Computed values

Calculations on monoclinic Ti3N2O3 [Cm] (+0.5% biaxial strain in the (010) plane) with PBE yield a mean atomic volume of 11.7 A^3/atom. With SevenNet-l3i5 (machine-learned potential), we obtain for tetragonal Fe3IrPtNi [P4mm] (remark: not the ground state) a mean atomic volume of 13.3 A^3/atom. With GFN1-xTB (tight binding), we obtain for monoclinic ZrSi5N8 [Pm] (+3% biaxial strain in the (010) plane) a mean atomic volume of 12.5 A^3/atom. With r2SCAN, we obtain for orthorhombic Sn2CSi5 [Cmm2] (-2.25% uniaxial strain along [010]) a mean atomic volume of 20.1 A^3/atom. Calculations on tetragonal TaVO4 [P-421m] with PET-OMat-S (machine-learned potential) yield a mean atomic volume of 11.5 A^3/atom. Calculations on rhombohedral W3Mo [R-3m] (+2% biaxial strain in the (0001) plane) with PBE yield a mean atomic volume of 16.5 A^3/atom. Calculations on TiN [P63/mmc] with MEAM (force field) yield a mean atomic volume of 9.7 A^3/atom. Experimentally, TiN (Fm-3m) has a volume of 9.49 Å³/atom (diffraction). Calculations on monoclinic Nb2TiVO8 [Cm] (-0.75% uniaxial strain along [001]) with CHGNet 0.3.0 (machine-learned potential) yield a mean atomic volume of 13.4 A^3/atom.